First-principles data

Within GGA-PBEsol, C40 TiSi₂ in P6₂22 is found to have a volume per atom of 14 Å³/atom. Measurements on TiSi2 (Fddd) find a volume of 14.14 Å³/atom (diffraction).

Within HSE, the neutral germanium vacancy in CaCuPtGe₂ in I4̄m2 (supercell size: 25 atoms) is found to have a DOS near EF (about ±0.4 eV) of 0.332 states/eV per atom.

SrSe3 in P-421m was studied in r²SCAN, where its electron effective mass equals 0.63 m₀.

Within HSE12s, Zr₆RuTeSe in P6̄ is found to have a DOS near EF (about ±0.4 eV) of 0.595 states/eV per atom, a Voigt–Reuss–Hill shear modulus of 67.01 GPa, an isotropic Young's modulus in the Voigt–Reuss–Hill (VRH) scheme of 171.4 GPa, a highest Gamma-point phonon wavenumber of the calculated cell of 233.1 cm⁻¹, a ΔE_mix vs. P6̄2m Zr₆RuTe₂ and P6̄2m Zr₆RuSe₂ of 0.333 meV per atom and a Poisson's ratio (Voigt–Reuss–Hill average) of 0.279.

Within GGA-PBEsol, the neutral tellurium vacancy (next to 4 Hg) in CdHg₃S₂Te₂ in Amm2 (supercell size: 32 atoms, reference: pure elements) is found to have a defect formation enthalpy ΔHf of 1.4 eV.

Within GGA-PBEsol, a bismuth substitutional on selenium (site 3 of 3) in Cd₅ZnS₃Se₃ in R3 (on 1 of 12 sublattice sites) is found to have a computed energy gap between occupied and unoccupied states of 0.000 eV.

Within rVV10, TaPt₂S₃Se₃ in Cm is found to have a ΔHf of -0.5 eV atom⁻¹.

A 2D slab of WMoS₂Te₂ was studied in rev-vdW-DF2 (remark: doubtful), where its ionization potential equals 4.6 eV.

A neutral Ca-on-As antisite in Ca3AsP2 in P-62m (36-atom cell) was studied in r²SCAN+rVV10 (remark: doubtful), where its net spin magnetisation per cell equals 0.000 μB and its max. atomic spin moment ms equals 0.000 μB.

A cadmium substitutional on thallium in RbTlI₂ in R3̄m (on 1 of 7 sublattice sites) was studied in mBEEF, where its net spin magnetisation per cell equals 0.993 μB and its max. atomic spin moment ms equals 0.360 μB.

Tl substituting for In in PdZnIn4 in P4/mmm (1 in 16) was studied in r²SCAN, where its energy of substitution equals 0.5 eV.

Sr2GaSiN in P21/m was studied in r²SCAN, where its density equals 4.116 g/cc, its ⟨dNN⟩ equals 2.284 Å, its lattice constant a equals 6.910 Å, its cell length b equals 4.033 Å, its c-axis lattice parameter equals 8.767 Å and its conventional unit-cell parameter β equals 108.6 degrees.

An arsenic substitutional on tungsten in 2H-WTe₂ (on 1 of 8 sublattice sites) was studied in mTASK (remark: doubtful: the moment doesn't fit the electron count, so bands are partly filled on this k-mesh), where its net spin magnetisation per cell equals 0.768 μB and its max. atomic spin moment ms equals 0.489 μB.

A slab model of the (001) surface of Rb₂HgGeSe₄ (around 14 Å in thickness, indices relative to the ordered structure's axes, outermost Se exchanged for Te) was studied in N12 (remark: doubtful: the cells may differ in a second way, such as a distortion that only some of them made, so their differences needn't come from the stated change), where its computed lowest direct bandgap equals 0.812 eV.

Within r²SCAN, the (100) surface of Co2Ni in I4/mmm (4.9 Å film) is found to have a surface formation energy of 2.5 J/m².

RuBiPb in Fdd2 was studied in SOGGA, where its ΔHf equals 0.3 eV atom⁻¹.

Within r²SCAN, a tellurium substitutional on sulfur (site 6 of 6) in Cd₄Hg₃S₆Se in P1 (on 1 of 12 sublattice sites) is found to have an energy of substitution of 0.5 eV.

Within PET-MAD-S 1.6 (machine-learned potential), the (001) surface of Sc6Rh5Ge in Immm (6.8 Å film) is found to have a surface formation energy of 1.8 J/m².

A magnesium substitutional on iron (site 2 of 4) in Fe₁₃Ge₃ in Pm3̄m (on 1 of 26 sublattice sites) was studied in PBEsol+DMFT, where its max. long-lived d moment (PM state) equals 2.381 μB and its largest instantaneous d-shell moment m_inst equals 2.630 μB.

Within HSE, a RuRh₂Pt₆(100) slab in C2/m (8.2 Å thick) (remark: doubtful: it includes the strain energy of another functional's geometry) is found to have a surface formation energy of 2.3 J/m².

a ScVB₄(112̄0) slab in P6/mmm (4.5 Å thick) was studied in HSE12, where its vacuum work function equals 4.7 eV.

an Ag₅Al(101̄0) slab in P3̄m1 (10.0 Å thick) was studied in rev-vdW-DF2 (remark: doubtful: it includes the strain energy of another functional's geometry), where its surface formation energy equals 1.1 J/m².

a HfTiCu(110) slab in I4mm (4.3 Å thick) was studied in PET-OMat-S (machine-learned potential), where its surface formation energy equals 1.7 J/m².

A boron substitutional on carbon (next to 1 Nb and 5 Ti) in Ti₃Nb₂C₄ in C2/m (on 1 of 12 sublattice sites) was studied in HSE, where its DOS near EF (about ±0.4 eV) equals 0.266 states/eV per atom.